First-principles data

Within hybrid DFT (HSE06), stannite CuZn2InS4 (space group I-42m) is found to have a calculated lowest direct bandgap of 2.09 eV and a calculated SOC-corrected band gap of 2.08 eV. Within hybrid DFT (HSE06), cotunnite (PbCl2) (space group Pnma) is found to have a calculated lowest direct bandgap of 4.97 eV and a calculated SOC-corrected band gap of 4.14 eV. In the lab, it shows a band gap of 4.86 eV (orthorhombic, 5 K, from n=1 and n=2 excitons, assumed hydrogenic, exciton series). Within hybrid DFT (HSE06), MgCN₂ (magnesium cyanamide) (space group I4̄2d) is found to have a calculated lowest direct bandgap of 5.78 eV. Within DFT (r2SCAN), O4 Ta1 V1 (space group I4₁md) is found to have a calculated lowest direct bandgap of 0.60 eV. ZrSe₃ (zirconium triselenide) (space group P2₁/m) was studied in hybrid DFT (HSE06), where its calculated lowest direct bandgap equals 1.10 eV and its calculated SOC-corrected band gap equals 0.64 eV. Measurements on ZrSe3 (P21/m) find an optical gap of 1.1 eV (for indirect transitions, at room temperature, from a Tauc plot of absorption, on a single crystal). Ca1 Nb2 O4 (space group Pbcm) was studied in hybrid DFT (HSE06), where its calculated lowest direct bandgap equals 2.35 eV and its calculated SOC-corrected band gap equals 2.08 eV. Within hybrid DFT (HSE06), Cr1 O6 Sc1 Te1 (space group P321) is found to have a calculated lowest direct bandgap of 4.46 eV. Within hybrid DFT (HSE06), Mg2 N2 Sr1 (space group P3̄m1) is found to have a calculated lowest direct bandgap of 2.97 eV and a calculated SOC-corrected band gap of 2.96 eV. GeSb₂Te₄ (GST124) (space group R3m) was studied in hybrid DFT (HSE06), where its calculated lowest direct bandgap equals 0.43 eV and its calculated SOC-corrected band gap equals 0.00 eV. Y₂GeO₅ (yttrium oxyorthogermanate) (space group C2/c) was studied in hybrid DFT (HSE06), where its calculated lowest direct bandgap equals 5.87 eV, its ρ_calc equals 4.82 g/cm^3 and its formation energy with respect to competing phases equals -14 meV per atom. Experimentally, Y2GeO5 (phase not stated) has a density of 4.83 g/cm³. Within hybrid DFT (HSE06), Ag2 Mg1 Se4 Si1 (space group Pc) is found to have a calculated lowest direct bandgap of 2.40 eV and a calculated SOC-corrected band gap of 2.32 eV. Within r²SCAN+U, V6O11 (space group P-1) is found to have a calculated lowest direct bandgap of 0.47 eV. Within hybrid DFT (HSE06), B3 magnesium selenide is found to have a calculated lowest direct bandgap of 3.68 eV and a calculated SOC-corrected band gap of 3.54 eV. As measured, MgSe (F-43m) has a band gap of 4.05 eV (zinc blende, 300 K). Within hybrid DFT (HSE06), B-Nb2O5 (space group C2/c) is found to have a calculated lowest direct bandgap of 4.27 eV, a calculated SOC-corrected band gap of 4.11 eV, a ρ_calc of 5.24 g/cm^3 and a formation energy with respect to competing phases of 20 meV per atom. As measured, it has a density of 5.29 g/cm³ (B, X-ray). As measured, Nb2O5 (amorphous) has a band gap of 3.4 eV. As measured, Nb2O5 (orthorhombic T-phase, Pbam) has a band gap of 3.42 eV (powder, UV-vis spectroscopy). ZrSnO4 (space group Cmmm) was studied in r²SCAN0, where its calculated lowest direct bandgap equals 5.24 eV, its ρ_calc equals 6.19 g/cm^3 and its formation energy with respect to competing phases equals 43 meV per atom. Within DFT-PBEsol, Li1 O6 Ta1 Te1 (space group R3) is found to have a calculated lowest direct bandgap of 2.88 eV.